Calculated properties

## ZnCrSi4O10 [P4/ncc]
PBEsol results
atomic volume: 12.0 Å^3/atom

## Y2CoReCSi2 [Cm]
PET-OMat-S (machine-learned potential) results
atomic volume: 16.5 Å^3/atom

## Pb₂HfNbO₆ [No. 123], P4/mmm order with 67% unlike pairs
r2SCAN results
atomic volume: 13.8 Å^3/atom

## Nb₃Co₂Al₃ [No. 189]
optB88-vdW results
atomic volume: 15.4 Å^3/atom

## K₃AsP₂ [No. 15]
MACE-MPA-0+D3(BJ) (machine-learned potential) results
atomic volume: 32.4 Å^3/atom

## vanadium(IV) telluride (VTe₂) [No. 160], at 1 GPa
rev-vdW-DF2 results
atomic volume: 24.3 Å^3/atom
lab value: VTe2 (C2/m) at ambient pressure: volume = 24.47 Å³/atom (diffraction)

## scheelite-type calcium molybdenum oxide
HSE06 results
atomic volume: 13.2 Å^3/atom
lab value: volume = 12.98 Å³/atom (diffraction)

## ordered PbS₀.₂₅Se₀.₂₅Te₀.₅ [No. 44]
r2SCAN results
atomic volume: 31.8 Å^3/atom

## ScPt₇ [No. 225]
LDA results
atomic volume: 14.9 Å^3/atom

## TaAs [I41md], +1% uniaxial strain along [100]
HISS results
atomic volume: 17.1 Å^3/atom

## zinc(II) sulfide (ZnS) [No. 186], +2.25% uniaxial strain along [1-100]
Stillinger-Weber (force field) results
atomic volume: 19.9 Å^3/atom
lab value: unstrained ZnS (16-layer polytype, P63mc): volume = 19.78 Å³/atom (diffraction)

## Li₂ReS₃ [No. 167]
r2SCAN results
atomic volume: 14.7 Å^3/atom

## Cd₄Ag₄Bi₃Sb [No. 107]
HSE06 results
atomic volume: 24.3 Å^3/atom

## NbW7 [P4/mmm], +1.2% uniaxial strain along [110]
SevenNet-0 (machine-learned potential) results
atomic volume: 16.4 Å^3/atom

## CsCuO [No. 139]
r2SCAN+D4 results
atomic volume: 24.2 Å^3/atom
lab value: CsCuO (Ama2): volume = 25.60 Å³/atom (diffraction)

## VMo₂ [No. 139]
PET-OMat-S (machine-learned potential) results
atomic volume: 14.9 Å^3/atom